How well do first-principles methods describe LaCoAl4 (Pmma)?

### Volume
| source | value | notes |
|---|---|---|
| expt. | 18.40 Å³/atom | diffraction |
| r2SCAN meta-GGA | 18.09 Å³/atom | calculated |
| DFT (PBEsol) | 17.72 Å³/atom | calculated |
| PET-OMat-S (machine-learned potential) | 18.26 Å³/atom | calculated |
| CHGNet 0.3.0 (machine-learned potential) | 18.37 Å³/atom | calculated |
| DFT (PBE) | 18.27 Å³/atom | calculated |
| MACE-MPA-0 (machine-learned potential) | 18.23 Å³/atom | calculated |

### Density
| source | value | notes |
|---|---|---|
| expt. | 4.61 g/cm³ | orthorhombic |
| DFT (PBEsol) | 4.775 g/cm³ | calculated |
| DFT (PBE) | 4.63 g/cm³ | calculated |
| r2SCAN meta-GGA | 4.68 g/cm³ | calculated |